Simulation summary

2H-WS2 (space group P63/mmc) was studied in MN12-SX, where its calculated E_gap equals 1.61 eV. Experimentally, it has a band gap of 1.4 eV (layered van der Waals crystal, 300 K, ionic liquid-gated ambipolar transistor transfer curves).
Within DFT (r2SCAN), anatase TiO₂ (+1.6% uniaxial strain along [001]) (remark: without LO-TO splitting) is found to have a top zone-centre optical mode of 638 1/cm. Experiment gives unstrained TiO2 (anatase, I41/amd) a highest zone-centre phonon of 639 cm⁻¹ (powder, Raman).
Within PET-OMAD-S+D3(BJ) (machine-learned potential), BeCd₂ZnS₄ (space group R3m) (-1.2% uniaxial strain along [11-20]) is found to have an E_strain of 0.599 meV atom⁻¹ and a uniaxial tensile stress (negative in compression) of -0.795 GPa.
Within DFT (r2SCAN), LiCa₂AlO₄ (space group I-42m) is found to have a lowest zone-centre optic mode frequency (negative when imaginary) of -86.19 1/cm, a mean electronic dielectric constant ε_∞ of 2.932, a directionally averaged long-wavelength refractive index of 1.712 and a signed birefringence (n_ε − n_ω) of 0.029.
Within DFT (r2SCAN), In₇P₂As₂Sb₃ (space group R3m) (+2.4% uniaxial strain along [0001]) (remark: without LO-TO splitting) is found to have a top zone-centre optical mode of 298 1/cm.
Within DFT (r2SCAN), HfAuGa (space group F-43m) (+1% biaxial strain in the (001) plane) is found to have a crystal density of 12.23 g/cm³, a mean nearest-neighbor separation of 2.698 Å, a distance from hafnium to the closest atom in its first coordination shell of 2.698 Å, a longest Hf–neighbour distance in the first coordination sphere of 2.698 Å and an ε_zz (z normal to the (001) plane) of -1.151 %.
Within PET-MAD-S 1.6 (machine-learned potential), BaLaPd₂P₂ (space group P-3m1) (at 6 GPa) is found to have an average volume per atom of 21.1 Å3/atom.
NaInS₂ (space group P-3m1) was studied in RPA@r²SCAN, where its formation energy from the elements equals -1.17 eV atom⁻¹.
L12 Cu₃Al was studied in hybrid DFT (HSE06), where its average DOS within approximately ±0.2 eV of the Fermi level equals 0.242 states/eV per atom and its ⟨v_F⟩ equals 12.94 10⁵ m/s.
MgBe₂Se₂S (space group Cc) was studied in DFT (PBEsol), where its mean electronic dielectric constant ε_∞ equals 5.487 and its directionally averaged long-wavelength refractive index equals 2.342.
BaSrFe2S6 (space group Fm-3m) was studied in DFT (r2SCAN) (remark: doubtful), where its K_0 equals 66 GPa.
CdInPS (space group R3m) was studied in PBEsol0, where its calculated E_gap equals 2.07 eV.